Calculated properties

crystal, space group, case, experimental value, theory, remark, result
RbCsSc2Se4, P-6m2, -, -, r²SCAN, -, static ε_r 14
orthorhombic Sr5Se4Te, No. 71, using the Ba5Se4Te cell parameters, -, PET-OMat-S+D3(BJ) (machine-learned potential), without LO-TO splitting, highest-frequency Γ mode without LO–TO splitting 145 cm^-1
orthorhombic YRuCu, No. 74, biaxially strained by -2% in the (001) plane, -, GGA-PBEsol, -, density of states within about 0.2 eV of the Fermi energy 0.567 states/eV per atom; energy relative to the unstrained structure 8.765 meV/atom; ⟨σ_∥⟩ (tension positive) -4.450 GPa
Fe2SiGe, P4/mmm, -, -, PBEsol+DMFT, -, largest persistent d-electron local moment in the paramagnet 0.120 μ_B; max. instantaneous d moment 1.613 μ_B; effective mass enhancement 1.322
FePt2Cd, P4/mmm, -, -, r²SCAN, without LO-TO splitting, highest-frequency Γ mode without LO–TO splitting 234 cm^-1
trigonal GST147, -, "uniaxial strain ∥ [11-20]: +1.5%, transverse dimensions constant", "GeSb4Te7 (amorphous): optical gap 0.5 eV (film, optical transmission)", B1WC, -, calculated E_gap 0.7 eV
tetragonal ZnHgS2, No. 122, -, -, r²SCAN, -, E_form -0.6 eV/atom
tetragonal Pd2InAl, No. 123, -, -, r²SCAN, -, density of states within about 0.2 eV of the Fermi energy 0.305 states/eV per atom; Fermi-surface average of v_F 9.295 10⁵ m/s
trigonal MgZn3S3Te, No. 156, -, -, HSE06, -, calculated E_gap 1.4 eV
trigonal Mg2HgZnS4, No. 156, at 4 GPa, -, r²SCAN, -, lattice parameter along the a axis 3.914 Å; unit-cell edge length c 12.92 Å; ρ_calc 4.292 g/cm^3; mean nearest-neighbour (NN) spacing 2.378 Å; d_min(Hg–first shell) 2.487 Å; longest center-to-vertex distance in the Hg coordination polyhedron 2.501 Å
monoclinic NaSr2LaS4, No. 10, -, -, RS-DDH+SOC, -, calculated E_gap 3.1 eV
cubic Ba2RuZnO6, No. 225, +1% axial strain in the [111] direction, -, PBEsol+DMFT, not the ground state, largest persistent d-electron local moment in the paramagnet 1.374 μ_B; max. instantaneous d moment 2.074 μ_B; effective mass enhancement 2.081
orthorhombic Mn4Zn3GaGe4, No. 38, -, -, HSE06, -, calculated E_gap 0.0 eV
tetragonal BaCaAg2Te2F2, No. 99, -, -, r²SCAN, -, lattice parameter along the a axis 4.338 Å; unit-cell edge length c 9.790 Å; ρ_calc 6.187 g/cm^3; mean nearest-neighbour (NN) spacing 2.692 Å; d_min(F–first shell) 2.436 Å; longest center-to-vertex distance in the F coordination polyhedron 2.665 Å
monoclinic InGaAl2N4, No. 8, -, -, GGA-PBEsol, -, isotropic aggregate V_S 4.216 km/s; elastic Debye temperature θ_D 612.9 K
rhombohedral Hg2Zn2SSe3, No. 160, -, -, r²SCAN, without LO-TO splitting, highest-frequency Γ mode without LO–TO splitting 275 cm^-1
IrSi, P4/nmm, -, IrSi (Pnma): volume 13.99 Å³/atom (diffraction), LDA, -, average volume per atom 13 A^3/atom
hexagonal Cd2TaAlB8, No. 191, -, -, GGA-PBEsol, without LO-TO splitting, highest-frequency Γ mode without LO–TO splitting 908 cm^-1
monoclinic V5Cu, No. 10, -, -, rMS-RPBEl, -, calculated E_gap 0.0 eV
lonsdaleite germanium, -, -, -, BLYP, -, calculated E_gap 0.0 eV
AuLiCuPSe4, I-4, -, -, r²SCAN, without LO-TO splitting, highest-frequency Γ mode without LO–TO splitting 383 cm^-1
trigonal In2AlP2As, No. 164, -, -, TM, doubtful: it includes the strain energy of another functional's geometry, E_form -0.1 eV/atom
tetragonal Rb2HfBrI5, No. 107, -, -, r²SCAN, -, ρ_calc 4.595 g/cm^3; mean nearest-neighbour (NN) spacing 3.061 Å; lattice parameter along the a axis 8.262 Å; unit-cell edge length c 11.26 Å; average Rb-site bond length (12 nearest neighbors) 4.083 Å
Zn4CuGaAs, P4/mmm, -, -, r2SCAN+SOC, -, density of states within about 0.2 eV of the Fermi energy 0.331 states/eV per atom
LiTlRuH6, P312, -, -, PET-OMat-S (machine-learned potential), -, C44 3.11 GPa; Poisson's ratio (Voigt–Reuss–Hill average) 0.363
PbSnO3, R-3, at 9 GPa, PbSnO3 (phase not stated) at ambient pressure: density 8.1 g/cm³, r²SCAN, -, lattice parameter along the a axis 5.417 Å; unit-cell edge length c 17.22 Å; ρ_calc 8.512 g/cm^3; mean nearest-neighbour (NN) spacing 2.087 Å; d_min(Sn–first shell) 2.037 Å; longest center-to-vertex distance in the Sn coordination polyhedron 2.065 Å
trigonal Ir4S3OCl4, No. 156, -, -, HSE06+D3, -, ρ_calc 7.523 g/cm^3; mean nearest-neighbour (NN) spacing 2.266 Å; lattice parameter along the a axis 6.805 Å; unit-cell edge length c 5.630 Å; average distance between S and its 3 nearest neighbours 2.306 Å; average distance between O and its 3 nearest neighbours 2.083 Å
tetragonal Bi2OS2, No. 129, -, -, vdW-DF-C09, -, lowest optical phonon frequency at Γ (imaginary shown as negative) 26.29 cm^-1
rhombohedral RbNaLiSb, No. 160, -, -, HSE12s, -, calculated E_gap 0.6 eV
trigonal Ga4N3As, No. 156, "uniaxial strain ∥ [1-100]: +3%, transverse dimensions constant", -, r²SCAN, -, lowest optical phonon frequency at Γ (imaginary shown as negative) 59.83 cm^-1
tetragonal Be2CdZnTe4, No. 82, -, -, DD-RSH-CAM, -, calculated direct band gap 3.083 eV
hexagonal Ca3As2P, No. 189, +1.5% axial strain in the [0001] direction, -, r²SCAN, -, mean lateral strain ε_lat -0.266 %